Calculated properties

At the PBE level, orthorhombic ZrGe₃O₈ (space group C222, orthorhombic) (-2% biaxial strain in the (100) plane) shows a hole mass (harmonic mean over directions) of 2.654 m_e, an energy relative to the unstrained cell of 6.534 meV/atom and a mean in-plane stress, positive in tension of -4.365 GPa.

According to PBEsol, NiTa2O6 (space group P-1) (+2% biaxial strain in the (001) plane, other dimensions held) (remark: doubtful) has a hole mass (harmonic mean over directions) of 4.257 m_e.

According to LDA, K2LiVS4 (space group Fddd) (+1% biaxial strain in the (001) plane) has a theoretical smallest direct gap of 1.370 eV.

According to PBE, orthorhombic GaAl₅As₆ (space group Pmm2, orthorhombic) (-3% biaxial strain in the (001) plane) has an electron effective mass of 0.34 electron masses.

At the LDA level, trigonal LaGdO₃ (space group P3m1, trigonal) (+2% biaxial strain in the (0001) plane) shows a magnetic moment of 1.4 μB per atom.

According to PBEsol, monoclinic Mn₂CrO₄ (space group C2/c, monoclinic) has a largest spin moment on one atom of 4.103 μB.

Experiment gives unstrained SnS2 (hexagonal, P-3m1) a band gap of 2.3 eV. At the GW (G₀W₀@PBE) level, 2H-SnS₂ (-2.4% biaxial strain in the (0001) plane, other dimensions held) shows a theoretical band gap of 2.1 eV.

At the LDA level, hexagonal In₂VCS (space group P6̄m2, hexagonal) (remark: doubtful) shows a volume of 18 Å³ per atom.

According to PBE, monoclinic HfGeSi₂O₈ (space group Pm, monoclinic) has an electron effective mass of 0.56 electron masses.

At the PBEsol level, tetragonal CaN₂ (space group I4/mmm, tetragonal) shows a density of states within about 0.2 eV of the Fermi level of 0.429 states/eV per atom and a mean Fermi velocity of 5.668 10⁵ m/s.

At the PBE0 level, orthorhombic LaScAl₂O₆ (space group Imm2, orthorhombic) (at 3 GPa) shows a theoretical smallest direct gap of 6.253 eV.

At the AM05 level, tetragonal Sr₂ScNbO₆ (space group P4/mmm, tetragonal) (remark: doubtful: it includes the strain energy of another functional's geometry) shows a formation energy of -3.3 eV per atom.

At the SevenNet-0 (machine-learned potential) level, GdS (space group Fm-3m) (+3% biaxial strain in the (11-20) plane) shows an energy relative to the unstrained cell of 15.01 meV/atom and a mean in-plane stress, positive in tension of 3.631 GPa.

At the PBE level, trigonal HgMnS₂ (space group P3m1, trigonal) (remark: not the ground state) shows a density of 5.437 g/cm³, a mean distance to the nearest neighbour of 2.458 Å, a lattice constant a of 4.109 Å, a lattice constant c of 6.676 Å and a mean distance from the Mn site to its 4 nearest neighbours of 2.451 Å.

Experiment gives unstrained SnO (P4/nmm) a smallest direct gap of 2.27 eV. At the HSE06+D3(BJ) level, orthorhombic SnO (space group Pmn2₁, orthorhombic) (-1% uniaxial strain along [001]) shows a theoretical smallest direct gap of 2.624 eV.

At the PBE level, tetragonal BaSrHf₂O₆ (space group P4/mmm, tetragonal) (remark: doubtful) shows a hole mass (harmonic mean over directions) of 1.184 m_e.

According to HSE06@PBE, rhombohedral Na₃SbS₃ (space group R3c, rhombohedral) (at 4 GPa) (remark: doubtful: the step to a band edge, which was taken from another method's bands, may not hold here) has a theoretical smallest direct gap of 3.426 eV.

As measured, Si3N4 (amorphous) has an electron mass of 0.5 m_e (film, approximate value). According to GFN1-xTB (tight binding), willemite-II Si₃N₄ (space group I4̄3d, cubic) (-0.75% uniaxial strain along [111]) has an electron effective mass of 0.77 electron masses.

At the PET-OMat-S (machine-learned potential) level, monoclinic Ti₄Pt₃PdSi₈ (space group Pm, monoclinic) (remark: without LO-TO splitting) shows a highest zone-center phonon of 442 cm⁻¹.

According to LDA, monoclinic In₂Al₂P₃Sb (space group Pm, monoclinic) has a volume of 24 Å³ per atom.

At the rev-vdW-DF2 level, orthorhombic ordered TiCl₁.₅I₁.₅ (space group Amm2, orthorhombic) shows a largest spin moment on one atom of 0.115 μB.

Measurements on MnFe2Al (Fm-3m) find a saturation moment per atom of 0.395 μB (L2_1). According to LDA, Heusler MnFe2Al (space group Fm-3m) (remark: not the ground state) has a magnetic moment of 0.5 μB per atom.

Experimentally, CrTe2 (P-3m1) has a saturation moment per atom of 0.5667 μB. At the r²SCAN+rVV10 level, 1T-CrTe2 (space group P-3m1) shows a magnetic moment of 0.9 μB per atom.

According to MS2, CaPbH4 (space group P-6m2) has a density of states within about 0.2 eV of the Fermi level of 0.051 states/eV per atom.